{"formula": "ZnSiN2", "sg": "I-42d", "case": "+1% biaxial strain in the (110) plane", "xc": "r²SCAN", "remark": "without LO-TO splitting", "top zone-centre optical mode [cm^-1]": 878}
{"formula": "CaAgSeCl", "sg": "R-3m", "case": "(0001) plane strained biaxially by +1.5%", "xc": "r2SCAN+D3(BJ)", "remark": "without LO-TO splitting", "top zone-centre optical mode [cm^-1]": 252}
{"formula": "ZrRh₂Pd", "sg": "P4/mmm", "xc": "HSE", "remark": "without LO-TO splitting", "top zone-centre optical mode [cm^-1]": 220}
{"formula": "SrHg₃Ga", "sg": "I4mm", "case": "+0.75% axial strain in the [100] direction", "xc": "r²SCAN", "remark": "without LO-TO splitting", "top zone-centre optical mode [cm^-1]": 171}
{"formula": "WRuCu₂", "sg": "Amm2", "xc": "PET-OMat-S (machine-learned potential)", "remark": "without LO-TO splitting", "top zone-centre optical mode [cm^-1]": 251}
{"formula": "LaYTa₂O₈", "sg": "P2", "xc": "SevenNet-0+D3(BJ) (machine-learned potential)", "remark": "without LO-TO splitting", "top zone-centre optical mode [cm^-1]": 780}
{"formula": "ordered Zr₀.₅Ti₀.₅Te₂", "sg": "C2/m", "case": "under uniaxial strain of +2.4% in the [100] direction, other dimensions fixed", "xc": "r2SCAN+D3(BJ)", "remark": "without LO-TO splitting", "top zone-centre optical mode [cm^-1]": 242}
{"formula": "rhombohedral LaCuO₃", "case": "+1.2% axial strain in the [11-20] direction", "xc": "GGA-PBEsol", "remark": "without LO-TO splitting", "top zone-centre optical mode [cm^-1]": 588}
{"formula": "Ga2B2As3Sb", "sg": "R3m", "xc": "MACE-MPA-0 (machine-learned potential)", "remark": "without LO-TO splitting", "top zone-centre optical mode [cm^-1]": 454}
{"formula": "RbPt₂Se₃", "sg": "R-3m", "xc": "GGA-PBEsol", "remark": "without LO-TO splitting", "top zone-centre optical mode [cm^-1]": 230}
{"formula": "beryllium telluride", "sg": "P4₂/mnm", "case": "+2% axial strain in the [110] direction", "measured": "BeTe (F-43m): highest zone-centre phonon = 461 cm⁻¹ (film, Raman scattering)", "xc": "GGA-PBEsol", "remark": "without LO-TO splitting", "top zone-centre optical mode [cm^-1]": 507}
{"formula": "Ta₂V₃Mo", "sg": "R-3m", "xc": "HSE", "remark": "without LO-TO splitting", "top zone-centre optical mode [cm^-1]": 395}
{"formula": "Zn2Mg2SeTe3", "sg": "R3m", "xc": "PET-MAD-S 1.6 (machine-learned potential)", "remark": "without LO-TO splitting", "top zone-centre optical mode [cm^-1]": 298}
{"formula": "TiAuIn₂", "sg": "P4/mmm", "xc": "BLYP", "remark": "without LO-TO splitting", "top zone-centre optical mode [cm^-1]": 182}
{"formula": "NaZr₂BiTe₂", "sg": "R-3m", "xc": "GGA-PBEsol", "remark": "without LO-TO splitting", "top zone-centre optical mode [cm^-1]": 196}
{"formula": "Co2MnNiB2", "sg": "Fmm2", "case": "+2.25% shear strain between [001] and [100]", "xc": "MACE-MPA-0 (machine-learned potential)", "remark": "without LO-TO splitting", "top zone-centre optical mode [cm^-1]": 498}
{"formula": "Ga2AlP2Sb", "sg": "I-4m2", "case": "at 4.5 GPa", "xc": "r²SCAN", "remark": "without LO-TO splitting", "top zone-centre optical mode [cm^-1]": 447}
{"formula": "GeCl₃", "sg": "R-3", "case": "fixed SiCl₃ cell", "xc": "rVV10", "remark": "without LO-TO splitting", "top zone-centre optical mode [cm^-1]": 401}
{"formula": "lead metaniobate", "sg": "C2/m", "case": "(001) in-plane biaxial strain of +3%, no out-of-plane cell relaxation", "xc": "GGA-PBEsol", "remark": "without LO-TO splitting", "top zone-centre optical mode [cm^-1]": 807}
{"formula": "vacancy-ordered double perovskite Cs2ZrBr6", "sg": "Fm-3m", "xc": "GGA-PBEsol", "remark": "without LO-TO splitting", "top zone-centre optical mode [cm^-1]": 224}
{"formula": "Zr₃Cu₂", "sg": "I4/mmm", "xc": "GGA-PBEsol", "remark": "without LO-TO splitting", "top zone-centre optical mode [cm^-1]": 230}
{"formula": "GeIBr₂", "sg": "C2/m", "case": "under 2 GPa", "xc": "optB88-vdW", "remark": "without LO-TO splitting", "top zone-centre optical mode [cm^-1]": 301}
{"formula": "CdHg₂ZnS₄", "sg": "Cm", "case": "-1% axial strain in the [100] direction", "xc": "GGA-PBEsol", "remark": "without LO-TO splitting", "top zone-centre optical mode [cm^-1]": 314}
{"formula": "YFe₂Ga₂C", "sg": "P4/mmm", "xc": "DFT-LDA", "remark": "without LO-TO splitting", "top zone-centre optical mode [cm^-1]": 579}
{"formula": "ordered Ga₀.₂₅Al₀.₇₅N", "sg": "P-4m2", "xc": "r²SCAN", "remark": "without LO-TO splitting", "top zone-centre optical mode [cm^-1]": 838}
{"formula": "ScRh₃B₂", "sg": "P6/mmm", "case": "+3% shear deformation between [0001] and [1-100]", "xc": "PET-OMAD-S (machine-learned potential)", "remark": "without LO-TO splitting", "top zone-centre optical mode [cm^-1]": 655}
{"formula": "antifluorite dimagnesium carbide", "case": "(110) plane strained biaxially by +1.5%", "xc": "GGA-PBEsol", "remark": "without LO-TO splitting", "top zone-centre optical mode [cm^-1]": 408}
{"formula": "copper germanium sulfide", "sg": "Imm2", "xc": "MACE-MPA-0 (machine-learned potential)", "remark": "without LO-TO splitting", "top zone-centre optical mode [cm^-1]": 353}
{"formula": "Sr₂ZnTe₂F₂", "sg": "P-4m2", "case": "(100) plane strained biaxially by +3.6%", "xc": "GGA-PBEsol", "remark": "without LO-TO splitting", "top zone-centre optical mode [cm^-1]": 267}
{"formula": "SrPt₂Zn₃", "sg": "P6/mmm", "xc": "GGA-PBEsol", "remark": "without LO-TO splitting", "top zone-centre optical mode [cm^-1]": 226}
{"formula": "YCuTe₂O₈", "sg": "P-1", "case": "fixed YCuW₂O₈ cell", "xc": "GGA-PBEsol", "remark": "without LO-TO splitting", "top zone-centre optical mode [cm^-1]": 761}
{"formula": "orthorhombic silicon diselenide", "sg": "Ibam", "case": "under 2 GPa", "measured": "SiSe2 (bulk chain structure of edge-sharing tetrahedra, Ibam) at ambient pressure: highest zone-centre phonon = 515 cm⁻¹ (Raman)", "xc": "rev-vdW-DF2", "remark": "without LO-TO splitting", "top zone-centre optical mode [cm^-1]": 488}